First-principles data

We ran LDA on the (010) face of Y5S6 in C2/m (5.8-Å-thick slab) (remark: doubtful: the average over energy may be far from the value at the Fermi level itself, and can even change the other way) and found that its electronic DOS in a window of about ±0.2 eV centered on the Fermi energy is 0.466 states/eV per atom.
When rock-salt scandium(III) nitride in Fm-3m is calculated with LDA+SOC, the electronic DOS in a window of about ±0.4 eV centered on the Fermi energy is 0.043 states/eV per atom.
We ran HSE06+D3 on Al4SeS3Cl4 in P3m1 and found that its Voigt–Reuss–Hill shear modulus is 11.40 GPa, its isotropic Young's modulus in the Voigt–Reuss–Hill (VRH) scheme is 29.07 GPa, its elastic constant C11 is 85.38 GPa, its elastic constant C12 is 24.92 GPa, its elastic constant C13 is 3.40 GPa and its elastic constant C33 is 18.45 GPa.
When Cl substituting for S (site 1 of 2) in ZrS2 in P63mc (1 in 16) is calculated with HSE06+D3(BJ) (remark: doubtful), the total spin magnetic moment of the cell is 0.500 Bohr magnetons and the max. atomic spin moment m_s is 0.062 Bohr magnetons.
We ran HSE06 on the (110) face of MgIr8 in I4/mmm (11.5-Å-thick slab) and found that its theoretical band gap is 0.0 eV.
When CdSnAsSb in Cc is calculated with r²SCAN+rVV10 (remark: doubtful: it includes the strain energy of another functional's geometry), the ΔH_f is -0.1 eV per atom.
When the (010) face of Ag7Zn2Ga2 in Imm2 (11.7-Å-thick slab) is calculated with vdW-DF2, the electronic DOS in a window of about ±0.2 eV centered on the Fermi energy is 0.296 states/eV per atom.
When Nb6SnGeC2 in Amm2 is calculated with PET-OMat-S (machine-learned potential), the bulk modulus B_0 is 179 GPa.
We ran LDA on a film with its surfaces parallel to the (0001) planes of Fe2Co3 (film thickness ~10 Å, {111}-oriented with respect to the parent cubic axes) (remark: not the ground state) and found that its magnetic moment is 1.8 μ_B/atom.
When a neutral Zr antisite on the I site (ZrI) (site 2 of 2) in ZrRuI6 in P31m (24-site supercell) is calculated with r²SCAN50, the theoretical maximum bandgap in the neighbourhood of the Fermi energy is 3.864 eV, the theoretical HOMO-LUMO gap is 3.864 eV, the total spin magnetic moment of the cell is 1 Bohr magnetons and the max. atomic spin moment m_s is 0.933 Bohr magnetons.
When the (11-20) surface of Ti4AlSnC2 in P-6m2 (6.2 Å film) is calculated with HSE06, the theoretical band gap is 0.0 eV.
We ran r²SCANh on trirutile-type MgBi2O6 and found that its theoretical maximum bandgap in the neighbourhood of the Fermi energy is 0.984 eV and its theoretical HOMO-LUMO gap is 0.984 eV. Experiment gives MgBi2O6 (P42/mnm) a band gap of 1.8 eV (powder, optical band gap).
When Mo3Co2NiSi3 in P3m1 is calculated with MS-B86bl, the electronic DOS in a window of about ±0.2 eV centered on the Fermi energy is 0.596 states/eV per atom.
We ran HSE06 on the (010) face of Cd3ZnS3Se in Cm (10.2-Å-thick slab) and found that its average nearest-neighbor distance is 2.431 Å, its height difference between the highest and lowest nuclei in the film is 8.822 Å and its smallest interatomic separation is 2.268 Å.
When the (110) surface of AgSnBi in I4mm (11.9 Å film) is calculated with PBEsol, the work function φ is 4.1 eV.
When the (010) surface of TaAu5 in Amm2 (7.0 Å film) is calculated with PBEsol, the γ_surf is 1.4 J m-2.
When a neutral Ca interstitial in CaIn2SnO6 in R3 (30-atom cell) is calculated with DD-r²SCANH, the theoretical HOMO-LUMO gap is 1.739 eV.
When the (110) surface of VCr2Mn in F-43m (6.0 Å film) is calculated with r²SCAN+rVV10 (remark: doubtful: the run may have ended in a false, metastable or unconverged electronic or spin state), the γ_surf is 3.6 J m-2.
We ran HSE06 on the (001) face of LaCoGe2 in Cmcm (12.6-Å-thick slab) and found that its theoretical band gap is 0.0 eV.
When Cd2Si2P3As in C2 is calculated with r2SCAN, the cell volume per atom is 22 Å3/atom.
We ran PBEsol+DMFT on a neutral Rh antisite on the Mg site (RhMg) (site 2 of 2) in Mg2FeRh4Ge in P4/mmm (32-site supercell) and found that its largest long-lived d-shell local moment in the paramagnetic state is 3.049 Bohr magnetons and its max. instantaneous d moment is 3.164 Bohr magnetons.
When BaSrRu2Te2O12 in C2 is calculated with LDA, the magnetic moment is 0.2 μ_B/atom.
When the (010) face of Hf3Ti2TaN6 in C2/m (4.7-Å-thick slab) is calculated with HISS (remark: doubtful: it includes the strain energy of another functional's geometry), the γ_surf is 2.9 J m-2.
We ran r2SCAN on neutral interstitial H (H(i)) in Y5SnTe4 in I4/m (30-site supercell) and found that its largest host-atom relaxation distance is 0.284 Å.
When HfTaVC2 in R3m is calculated with MACE-MPA-0 (machine-learned potential), the Voigt–Reuss–Hill shear modulus is 95.52 GPa, the isotropic Young's modulus in the Voigt–Reuss–Hill (VRH) scheme is 250.4 GPa, the elastic constant C11 is 400.9 GPa, the elastic constant C12 is 119.0 GPa, the elastic constant C13 is 141.8 GPa and the elastic constant C33 is 380.0 GPa.
When the (100) face of gallium sesquioxide in Pbcn (14.7-Å-thick slab) is calculated with HISS, the valence band maximum below the vacuum level is 8.1 eV.
We ran r²SCAN+rVV10 on CrGaSe3 in Cmc21 and found that its a is 3.774 Å, its b is 19.26 Å, its lattice constant c is 6.155 Å, its density is 5.324 g/cc, its average nearest-neighbor distance is 2.418 Å and its average distance from Se to its 3 nearest neighbors is 2.492 Å.
We ran PET-OMAD-S (machine-learned potential) on In8Sn in I4/mmm (remark: doubtful: it relaxed to a cell whose proportions differ from the given one's by over 8%) and found that its bulk modulus B_0 is 42 GPa.
When Ga-site Sn (SnGa) in Sc3GaN4 in C2/m (1 out of 4) is calculated with HSE06, the ΔE_sub is 1.5 eV.
We ran HSE06 on Ge7S2SeTe4 in Cm and found that its theoretical maximum bandgap in the neighbourhood of the Fermi energy is 0.339 eV and its theoretical HOMO-LUMO gap is 0.339 eV.
We ran r2SCAN on Ti3AlC in R-3m and found that its a is 5.900 Å, its lattice constant c is 7.219 Å, its density is 4.180 g/cc, its average nearest-neighbor distance is 2.258 Å and its average distance from C to its 6 nearest neighbors is 2.085 Å.
We ran LDA on the (11-20) face of Mg2Cd3SSe4 in R3m (4.2-Å-thick slab) and found that its theoretical band gap is 2.5 eV.